First-principles data

Q: What does r2SCAN+D3(BJ) give for C2H8ClN5O (P-1, triclinic) (under an applied pressure of 2 GPa)?
A: The V/N is 8.5 Å^3/atom.
Measurements on C2H8ClN5O (P-1) at ambient pressure find a volume of 9.67 Å³/atom (120 K, diffraction).

Q: What does PET-OMat-S (machine-learned potential) give for TbPtC2 (Amm2, orthorhombic) (+1% uniaxial strain parallel to [100])?
A: The V/N is 14.0 Å^3/atom.

Q: What does r2SCAN give for YNbSe4 (C2/c, monoclinic) ((100) biaxial strain, ε = +0.75%)?
A: The V/N is 25.1 Å^3/atom.

Q: What does r2SCAN give for Ag3TiF7 (R3m)?
A: The V/N is 13.2 Å^3/atom.